crystal; space group; functional; result; measured
kosmochlor (NaCrSi2O6); -; DFT (LDA); cell volume per atom 10 Å^3/atom; volume = 10.50 Å³/atom (297 K, diffraction)
orthorhombic iridium sulfide Ir2S3; Pbcn, no. 60; r²SCANh; formation energy from the elements -0.6 eV/atom; formation enthalpy = -234 kJ/mol
rocksalt AgBr; Fm-3m, no. 225; rev-vdW-DF2; theoretical minimum direct energy gap 2.43 eV; AgBr (phase not stated): smallest direct gap = 4.44 eV (4.2 K, exciton peak plus binding energy, optical absorption)
triclinic Ag2Mo2O7; -; r²SCAN0; theoretical minimum direct energy gap 4.39 eV; smallest direct gap = 2.71 eV (diffuse reflectance)